Sc3GaN4 (P3m1), using the In3GaN4 cell parameters; DFT-PBE; mean nearest-neighbour distance: 2.102 Å; ⟨d_NN⟩ (Sc site, 4-fold coordination): 2.147 Å
alpha-CsCl (Pm-3m), +1.5% biaxial strain in the (111) plane, other dimensions held; DFT-PBEsol; frequency of the lowest Γ-point optical mode (negative values denote imaginary frequencies): 81.22 cm-1; mean clamped-ion dielectric constant: 2.915 [experiment: unstrained CsCl (Pm-3m): electronic permittivity 2.6]
Fe2Co3Pt3 (P-4m2), -1.6% biaxial strain in the (001) plane; AM05; atomic volume: 12 A^3/atom
CsCl-type CoSi (Pm-3m), +2.4% biaxial strain in the (111) plane; DFT-PBE; lattice parameter a: 2.809 Å; density ρ: 6.530 g/cm3; mean nearest-neighbour distance: 2.358 Å; shortest Si nearest-neighbour distance: 2.358 Å; longest Si bond length in the first coordination shell: 2.457 Å; lattice strain perpendicular to the (111) planes: -2.228 % [experiment: unstrained CoSi (FeSi type, P213): density 6.592 g/cm³ (X-ray)]
SrCaW2Se6 (P4/mmm); DFT-PBEsol; atomic volume: 24 A^3/atom
Sc3TiN4 (Pm-3m); DFT-PBEsol; enthalpy of formation: -2.0 eV per atom
zinc-blende BP, +2.4% isotropic strain within the (001) plane; GFN1-xTB (tight binding); calculated smallest valence-to-conduction band gap at the same k-point: 2.761 eV [experiment: BP (F-43m): smallest direct gap 4.25 eV (film, photo- and electroreflectance)]
CuGe2 (I4/mcm), started as I4/mcm; AM05; mean density of states in a window of roughly ±0.2 eV centred on E_F: 0.370 states/eV per atom
PtGe (F-43m); vdW-DF-cx; atomic volume: 22 A^3/atom [experiment: PtGe (Pnma): volume 16.08 Å³/atom (diffraction)]
hexagonal diamond Si, uniaxially strained by +0.5% along [1-100]; PW91; elastic strain energy: 0.253 meV/atom; longitudinal stress in uniaxial tension (+) or compression (−): 0.822 GPa
CGeSi14 (P-4m2); DFT-r2SCAN; atomic volume: 19 A^3/atom
reidite-type HfSiO4; PBE0@PBE; calculated E_gap: 7.6 eV [experiment: HfSiO4 (amorphous): band gap 6.0 eV]